Simulation summary

Li2AgAsS4 [I-4] | HSE06 | calculated Eg (direct) 2.64 eV | calculated fundamental gap including spin–orbit effects 2.64 eV
Na5WSbSe2S6 [Pm] | HSE06 | calculated Eg (direct) 2.37 eV
Cd14GeTe16 [I-42m], interstitial Ag | r2SCAN+rVV10 (remark: may include the filling of a band) | Ag binding energy (one added atom) -0.35 eV
BiO(NO3) [Aem2] | HSE06 | calculated band-gap energy 4.3 eV
MgP2 [Pna2_1] | r2SCAN | net magnetization 0.0 μ_B/atom
TaMnAl [Cmcm], (131) surface | r2SCAN | surface formation energy 2.4 J m-2
Sr2MgCrO6 [Fm-3m] | r2SCAN+U | calculated band-gap energy 0.5 eV
nickeline (NiAs) | r2SCAN | shear modulus of elasticity 58 GPa | modulus of elasticity in tension 154 GPa
Lu2SiO5 [P2_1/c] | r2SCAN+rVV10 | atomic volume 12 Å^3/atom [experimental value: volume = 12.04 Å³/atom (diffraction)]
Mn2Ti3O8 [P4_332], (210) slab | r2SCAN | surface formation energy 1.0 J m-2
Ca2Lu3GaSi2O12 [I4_1/acd], (001) slab | r2SCAN (remark: may be polar) | surface formation energy 1.9 J m-2
NaLiCa2Lu2Si2O8F4 [I4_1/acd] | PBE0 | calculated band-gap energy 7.2 eV